Pd3AuNb2Te12 (C2/m) by r²SCAN+rVV10 => V/N 26.9 Å³ per atom
molybdenum digermanide (P6_222), non-spin-polarized by DFT (r2SCAN) => V/N 15.1 Å³ per atom [expt.: MoGe2 (Pnma): volume 15.65 Å³/atom (diffraction)]
Pt2NiAl (I4/mmm) by DFT (r2SCAN) => V/N 13.6 Å³ per atom
BeO7Si2Sn2 (P-42_1m) by DFT (r2SCAN) => V/N 15.2 Å³ per atom
Ti2TaP6TeO24 (R3) by r²SCANh => V/N 13.6 Å³ per atom
Pt19Ag6Au5B4 (P31m) by DFT (r2SCAN) => V/N 15.1 Å³ per atom
Mo2Ni6O17V2 (R32) by r²SCAN+U+rVV10 => V/N 11.1 Å³ per atom
Cr2MnO8 (P-3) by r²SCAN+U+rVV10 => V/N 12.9 Å³ per atom
FeIrTa6 (Pm-3) by DFT (r2SCAN) => V/N 16.7 Å³ per atom
AgC2O6Sc (R-3) by r²SCAN+rVV10 => V/N 11.2 Å³ per atom
AgIrPr2 (P2_1/m) by DFT (r2SCAN) => V/N 25.8 Å³ per atom
CsAg2VO4 (I-42d) by r²SCAN+rVV10 => V/N 15.8 Å³ per atom